First-principles data

| Crystal | Symmetry | Theory | Remark | Rigidity modulus μ of the isotropic aggregate [GPa] | Isotropic Young's modulus [GPa] | ν_iso | C11 [GPa] | C12 [GPa] | C13 [GPa] | measured |
|---|---|---|---|---|---|---|---|---|---|---|
| hexagonal close-packed terbium metal | - | DFT-PBE | - | 23.5 | 58.6 | 0.246 | 66.8 | 19.5 | 23.8 | shear modulus 22.75 GPa (hcp), Young's modulus 57.5 GPa (hcp), Poisson's ratio 0.261 (polycrystal, 295 K), C11 69.2 GPa (hexagonal, single crystal, 298 K), C12 24.98 GPa (α, close-packed hexagonal, single crystal, 300 K), C13 21.8 GPa (single crystal) |
| gamma-CuBr | F-43m | B3LYP | - | 12.4 | 33.3 | 0.345 | 45.1 | 31.2 | 31.2 | C11 43.5 GPa, C12 34.9 GPa |
| CuSe₃Br | Pmna, no. 53 | BLYP | it relaxed far from the starting structure | 6.28 | 16.3 | 0.298 | 56.3 | 7.3 | 11.2 | - |
| barium manganese fluoride | Cmc2₁, no. 36 | rev-vdW-DF2 | - | 21.2 | 56.4 | 0.328 | 133 | 40.9 | 57.9 | - |
| barium magnesium fluoride | Cmc2₁, no. 36 | r²SCANh | - | 34.7 | 87.7 | 0.263 | 144 | 35.1 | 67.9 | shear modulus 33.18 GPa (orthorhombic, 293 K, Hill average of single-crystal constants, ultrasonic pulse), Poisson's ratio 0.269 (orthorhombic, 293 K, Hill average of single-crystal constants, ultrasonic pulse) |
| mercuric potassium cyanide | Fd-3m, no. 227 | vdW-DF3-opt2 | - | 2.11 | 6.09 | 0.444 | 22.5 | 15.9 | 15.9 | - |
| rock-salt cesium hydride | - | optB86b-vdW | - | 7.48 | 18.2 | 0.217 | 28.5 | 1.8 | 1.8 | - |
| lead chromate | P2₁/c, no. 14 | DFT (LDA) | - | 24.7 | 65.3 | 0.323 | 133 | 28.9 | 39.9 | - |
| antifluorite Mg2Sn | Fm-3m | r²SCAN+D3 | - | 37.9 | 90.1 | 0.189 | 91.7 | 26.4 | 26.4 | shear modulus 34.2 GPa (single crystal, isotropic average of measured single-crystal elastic constants), C11 82.4 GPa (sound velocities), C12 20.8 GPa (sound velocities) |
| cubic MnV₂O₄ | - | vdW-DF-cx | - | 39.4 | 110 | 0.395 | 225 | 149 | 149 | - |
| CsCl-type CsBr | Pm-3m | rev-vdW-DF2 | - | 10.3 | 25.5 | 0.242 | 31.6 | 8.8 | 8.8 | shear modulus 8.8 GPa (cubic, 293 K, polycrystal average from single-crystal data), Young's modulus 23 GPa (cubic, polycrystal, 293 K), Poisson's ratio 0.26 (cubic, 293 K, polycrystalline average calculated from single-crystal elastic data), C11 30.63 GPa (CsCl type, single crystal, 298 K), C12 8.07 GPa (CsCl type, single crystal, 298 K, adiabatic) |
| lutetium nickel borocarbide | I4/mmm, no. 139 | MS2 | - | 85.1 | 224 | 0.318 | 298 | 182 | 132 | C11 293.9 GPa (77 K, ultrasonic phase method), C12 163.4 GPa (77 K, ultrasonic phase method) |
| A15 trichromium silicide | - | PBE+D3 | - | 168 | 417 | 0.237 | 521 | 136 | 136 | shear modulus 137 GPa, Young's modulus 351 GPa, Poisson's ratio 0.286, C11 415.5 GPa (single crystal, ultrasonic wave speeds), C12 98.7 GPa |
| β-dimolybdenum nitride | - | vdW-DF-cx | - | 103 | 280 | 0.354 | 592 | 154 | 247 | Mo2N (fcc, Fm-3m): Young's modulus 401 GPa (film, nanoindentation) |
| NaCl-type ytterbium monoselenide | - | revTPSS | - | 44.1 | 106 | 0.203 | 162 | 8.3 | 8.3 | - |
| CaF2 | Fm-3m | DFT-PBE | - | 38.0 | 98.0 | 0.290 | 154 | 39.5 | 39.5 | shear modulus 42 GPa (polycrystal), Young's modulus 98.6 GPa (298 K, Irtran 3), Poisson's ratio 0.29 (cubic, polycrystal, 293 K), C11 164.2 GPa (298 K, adiabatic), C12 46 GPa (cubic, single crystal, 298 K) |
| cadmium orthosilicate | Fddd, no. 70 | vdW-DF2 | - | 37.7 | 101 | 0.338 | 157 | 54.6 | 112 | - |
| tetragonal silver thiogallate | - | vdW-DF-cx | - | 16.7 | 46.4 | 0.387 | 88.6 | 61.9 | 60.3 | shear modulus 19 GPa, Young's modulus 52 GPa, Poisson's ratio 0.37, C11 87.9 GPa (tetragonal, single crystal, 298 K), C12 58.4 GPa (tetragonal, single crystal, 298 K), C13 59.2 GPa (tetragonal, single crystal, 298 K) |
| C49 zirconium disilicide | - | SCAN | - | 100 | 240 | 0.195 | 249 | 77.6 | 88.0 | Young's modulus 270 GPa (orthorhombic), Poisson's ratio 0.22 |
| chromium germanium carbide MAX phase | P6₃/mmc, no. 194 | rVV10 | - | 82.8 | 215 | 0.296 | 268 | 124 | 121 | shear modulus 80 GPa (ultrasound), Young's modulus 208 GPa (211 MAX phase), Poisson's ratio 0.29 (ultrasound) |
| c-boron nitride | - | B3LYP | - | 404 | 898 | 0.112 | 826 | 165 | 165 | shear modulus 410 GPa (zincblende, ceramic, resonance ultrasound spectroscopy with micromechanics correction), Young's modulus 850 GPa (cubic, polycrystal, bulk, 100 nm indent depth, nanoindentation), Poisson's ratio 0.121 (cubic, 298 K, isotropic aggregate average from single-crystal elastic constants), C11 820 GPa (cubic, 298 K), C12 190 GPa (cubic (c-BN)) |
| B1 titanium monocarbide | - | SCAN | - | 195 | 472 | 0.206 | 541 | 131 | 131 | shear modulus 186 GPa (single crystal, 298 K), Young's modulus 462 GPa (298 K, average value), Poisson's ratio 0.19, C11 500 GPa (cubic, single crystal, 298 K), C12 113 GPa (NaCl structure) |
| trinickel silicide | Pm-3m, no. 221 | DFT (LDA) | - | 122 | 317 | 0.297 | 374 | 203 | 203 | Young's modulus 139.3 GPa |
| AlB2-type tantalum diboride | - | DFT (r2SCAN) | - | 206 | 507 | 0.234 | 624 | 147 | 218 | shear modulus 228 GPa (powder), Young's modulus 551 GPa |
| cubic iron(II) disulfide | - | OFR2 | - | 143 | 334 | 0.164 | 419 | 39.1 | 39.1 | shear modulus 132.5 GPa (pyrite), Young's modulus 286.8 GPa (pyrite, 298 K, average value), Poisson's ratio 0.15 (pyrite, isotropic polycrystalline average), C11 385.4 GPa (pyrite, single crystal, 301 K), C12 31 GPa (single crystal, ultrasonic) |
| niobium triselenide | P2₁/m, no. 11 | DFT (r2SCAN) | - | 20.0 | 49.4 | 0.238 | 31.7 | 10.6 | 16.4 | Young's modulus 250 GPa (298 K, along chain axis, vibrating reed) |
| HfB₂O₅ | P2₁/c, no. 14 | revPBE+D3 | - | 138 | 343 | 0.243 | 390 | 133 | 101 | - |
| chalcopyrite copper gallium disulfide | - | vdW-DF-cx | - | 35.7 | 93.9 | 0.315 | 113 | 69.3 | 70.3 | - |
| θ-copper dialuminide | - | r²SCAN+D4 | - | 45.5 | 121 | 0.330 | 202 | 84.8 | 69.9 | shear modulus 41.4 GPa (4.2 K, ultrasonic pulse-echo), Young's modulus 105 GPa (body-centred tetragonal), Poisson's ratio 0.34 |
| osmium | P6₃/mmc, no. 194 | optB86b-vdW | - | 269 | 664 | 0.234 | 758 | 232 | 228 | shear modulus 275.2 GPa (single crystal, Hill average of measured single-crystal constants), Young's modulus 675.2 GPa (single crystal, Hill average of measured single-crystal constants), Poisson's ratio 0.25 (hcp), C11 749.5 GPa (single crystal, 300 K), C12 229.9 GPa (single crystal, 300 K), C13 217.8 GPa (single crystal, 300 K) |
| wolframite-type MgWO4 | P2/c | rev-vdW-DF2 | - | 65.3 | 170 | 0.300 | 216 | 97.8 | 98.0 | - |
| cadmium antimonide | Pbca, no. 61 | LAK | - | 18.2 | 46.7 | 0.286 | 42.3 | 28.5 | 26.4 | - |